Calculated properties

LiFe2O2N [Cmc2_1] by GGA-PBE => formation energy per atom -0.95 eV per atom
Li10Tl2S7 [Pmm2] by r²SCAN+rVV10 => formation energy per atom -1.23 eV per atom
Na2Al2As2O [P-6m2] by r²SCAN => formation energy per atom -1.23 eV per atom
NaCuO2 (sodium cuprate(III)) [Cmcm] by r²SCAN+rVV10 => formation energy per atom -1.17 eV per atom
Cs3Al2F9 [R3m] by DFT-LDA => formation energy per atom -3.53 eV per atom
KCrSe2 [R-3m] by r²SCAN+rVV10 => formation energy per atom -1.13 eV per atom
MoTe2 [P21/m] by r²SCAN+rVV10 => formation energy per atom -0.29 eV per atom; vs experiment: formation enthalpy -84 kJ/mol, or -0.2902 eV/atom (powder, 298.15 K, quoted from O'Hare and Hope)
NbMoAs [Pnma] by GGA-PBE => formation energy per atom -0.31 eV per atom